Computed values

According to GGA-PBE, Ge5Sn (space group I-4m2, No. 119) (+1.5% uniaxial deformation along [001]) has an atomic volume of 26.2 Å3/atom.
At the r2SCAN meta-GGA level, Nb6CN2 (space group P-3m1, No. 164) ((0001) biaxial strain, ε = -3%) shows a strain energy of 32.69 meV/atom and an average in-plane normal stress (+ tensile, − compressive) of -12.73 GPa.
At the GGA-PBE level, YNbO4 (space group I-4m2, No. 119) (remark: doubtful: it includes the strain energy of another functional's geometry) shows a ΔHf of -3.05 eV per atom.
At the PET-MAD-S 1.6 (machine-learned potential) level, GaAl2P3 (space group P3m1, No. 156) shows a compression modulus of 80 GPa.
According to r2SCAN meta-GGA, MgMn2O4 (space group I41/a, No. 88) (remark: not the ground state) has a largest local magnetic moment (spin contribution) of 3.728 μ_B.
According to PBE+U, TmLi2In (space group Fm-3m, No. 225) (fixed TmAu2In cell) has an electronic DOS in a window of about ±0.2 eV centered on the Fermi energy of 2.334 states/eV per atom, a Fermi-surface average of vF of 0.950 10⁵ m/s, an electron spin polarization in an energy window around EF of -83.97 % and a largest local magnetic moment (spin contribution) of 1.403 μ_B.
According to PET-MAD-S 1.6 (machine-learned potential), SnGe5Si2 (space group P3m1, No. 156) (P3m1 site ordering, fraction of unlike pairs = 40%) has an energy relative to the P3m1 ordering with 20% unlike pairs of 0.229 meV/atom.
According to WC, AgCu2In (space group F-43m, No. 216) has an atomic volume of 15.3 Å3/atom.
According to PBE+D3(BJ), MoSeTe (space group P-6m2, No. 187) has a unit cell dimension a of 3.384 Å, a c lattice constant of 13.21 Å, a crystallographic density Dx of 7.674 g cm⁻³ and an average nearest-neighbour interatomic distance of 2.625 Å.
According to rVV10, Ba2TiNbO6 (space group P4/mmm) (remark: doubtful: it includes the strain energy of another functional's geometry) has a ΔHf of -3.17 eV per atom.
According to GGA-PBEsol, Co7Cu (space group C2/m, No. 12) (+1% uniaxial deformation along [001]) has an atomic volume of 10.6 Å3/atom.
At the TPSS level, KCoNiIn9 (space group P-6m2, No. 187) ((10-10) biaxial strain, ε = +1.2%) (remark: doubtful: the k-mesh, or the interpolation on it, may be too coarse) shows an electronic DOS in a window of about ±0.4 eV centered on the Fermi energy of 0.332 states/eV per atom.
According to DFT-LDA, ScInAl2N4 (space group I-4, No. 82) ((001) biaxial strain, ε = -3%) has a strain energy of 13.92 meV/atom and an average in-plane normal stress (+ tensile, − compressive) of -6.393 GPa.
At the revPBE level, PbTiS3 (space group Pm-3m, No. 221) (at a pressure of 3 GPa) shows an electronic DOS in a window of about ±0.2 eV centered on the Fermi energy of 0.321 states/eV per atom.
At the r2SCAN meta-GGA level, KTiSe2 (space group R3m) (-3% biaxial strain in the (0001) plane) shows an electronic DOS in a window of about ±0.2 eV centered on the Fermi energy of 0.309 states/eV per atom, a Fermi-surface average of vF of 2.459 10⁵ m/s, an electron spin polarization in an energy window around EF of 69.30 % and a largest local magnetic moment (spin contribution) of 0.828 μ_B.
At the LAK level, SiSn (space group F-43m) shows a Hill-averaged shear modulus GH of 43.32 GPa, a Young's modulus (Voigt–Reuss–Hill average) of 105.0 GPa, an elastic stiffness constant C11 of 103.2 GPa, an elastic stiffness constant C12 of 39.39 GPa and an elastic stiffness constant C44 of 53.17 GPa.
According to GGA-PBEsol, Ag has a compression modulus of 120 GPa. Measurements on it find a bulk modulus of 100.7 GPa (298 K, isothermal).
At the r2SCAN meta-GGA level, MoNi (space group P4/mmm) shows a unit cell dimension a of 2.622 Å, a c lattice constant of 3.761 Å, a crystallographic density Dx of 9.929 g cm⁻³, an average nearest-neighbour interatomic distance of 2.622 Å, a smallest first-neighbour distance of nickel of 2.622 Å and a longest Ni–neighbour distance in the first coordination sphere of 2.641 Å.
At the DFT-LDA level, Mn5Si3 (space group P63/mcm) shows an atomic volume of 10.5 Å3/atom. As measured, it has a volume of 12.38 Å³/atom (diffraction).
According to PET-OMat-S (machine-learned potential), BaAl2Te4 (space group I422) has a lowest Γ-point phonon frequency excluding acoustic modes (imaginary reported as negative) of 26.98 cm-1.
According to PW91, SnSi2 (space group Fm-3m, No. 225) has a ΔHf of 0.76 eV per atom.
At the AM05 level, CrTaN2 (space group P4/mmm, No. 123) shows an atomic volume of 9.6 Å3/atom.
According to MACE-MPA-0 (machine-learned potential), CdZrO3 (space group R3c, No. 161) has an atomic volume of 13.5 Å3/atom.
At the rVV10 level, MgGe2ZrO5 (space group P3m1, No. 156) shows a ΔHf of -2.10 eV per atom.
According to r2SCAN meta-GGA, Sn9Ge3O16 (space group C222, No. 21) has a ΔHf of -1.54 eV per atom.
According to GGA-PBE, Mn10Fe2InGa3 (space group Pm, No. 6) has a magnetization M of 0.61 μ_B/atom.
At the PET-OMat-S (machine-learned potential) level, Cs2VPbCl6 (space group Fm-3m) shows a ΔHf of -1.69 eV per atom.
At the GGA-PBE level, WS3 (space group P6/mmm, No. 191) shows an atomic volume of 27.9 Å3/atom.
At the GFN1-xTB (tight binding) level, Ti3MoCN3 (space group Amm2) (-2% biaxial strain in the (001) plane) shows an atomic volume of 9.2 Å3/atom.
According to GGA-PBEsol, a two-dimensional structure of SnPtSe4 (in-plane εxx = εyy = +2%) has an E_vac − E_CBM of 4.67 eV.
At the rigid-ion Morse (force field) level, ZrO2 (space group P42/nmc, No. 137) ((001) biaxial strain, ε = -1.5%) (remark: doubtful) shows an atomic volume of 10.7 Å3/atom. As measured, unstrained ZrO2 (P42/nmc) has a volume of 11.16 Å³/atom (diffraction).
At the rev-vdW-DF2 level, a sheet of GeSe (remark: doubtful) shows a CBM effective mass of 0.20 m0.